Computed values

Ga5P2AsSb2 in Imm2; MACE-MPA-0 (machine-learned potential); elastic Debye temperature 291.8 K
orthorhombic perovskite LaMnO₃, substitutional Ni impurity at the Mn site, 1 out of 8; r2SCAN; lattice constant a 5.519 Å; lattice constant b 7.796 Å; lattice constant c 5.533 Å; mean distance from the doped site to its 6 nearest neighbours 2.039 Å; change in volume per atom -0.973 %
rhombohedral ordered CdS₀.₄Se₀.₆ in R3m, no. 160, (112̄0)-oriented surface, 6.3 Å thick layer; r2SCAN; ionization energy 5.96 eV
orthorhombic Nb₄Mo₃Rh in Pmmm, no. 47, substitutional Mn impurity at the Mo site (14-fold site), 1 out of 12; HSE06; density of states within about 0.4 eV of the Fermi level 0.452 states/eV per atom
Ca2GdO3 in C2/m; PBEsol; density of states within about 0.4 eV of the Fermi level 0.342 states/eV per atom; largest spin moment on one atom 6.844 μB
monoclinic Ca₃N₂ in C2/m, no. 12, substitutional Si impurity at the N site (site 2 of 3), 1 out of 12; r2SCAN+D3(BJ)-ATM; net spin moment of the cell 1 μB; largest spin moment on one atom 0.377 μB
trigonal RbLiHgF₆ in P312, no. 149, neutral interstitial Hg, 27-atom simulation cell, with respect to the elemental phases; r2SCAN; formation energy -4.91 eV
Co2Pd3Ni2 in R3m, (11-20) surface, 6.5 Å film; r2SCAN; work function 4.44 eV
gamma-GaSe, substitutional Bi impurity at the Ga site (site 1 of 2), 1 out of 14; LDA; calculated widest gap near the Fermi level 0.802 eV; calculated gap between filled and empty levels 0.802 eV; vs experiment: undoped GaSe (R3m): band gap = 2.0 eV
trigonal Hf₂TaSe₄Te₂ in P3m1, no. 156, neutral Ta vacancy defect, 36-atom simulation cell, with respect to the elemental phases; rVV10; formation energy 1.30 eV
hexagonal AuInBi in P6₃mc, no. 186; PET-OMat-S (machine-learned potential); shear modulus (Hill average) 11.17 GPa; Young's modulus (Hill average) 31.23 GPa; elastic constant C11 78.65 GPa; elastic constant C12 54.23 GPa; elastic constant C13 39.07 GPa; elastic constant C33 53.87 GPa
V4Pt5Pd in P4/mmm, Ir substituting for Pt (site 3 of 3), 10% Ir; SCAN; density of states within about 0.4 eV of the Fermi level 0.732 states/eV per atom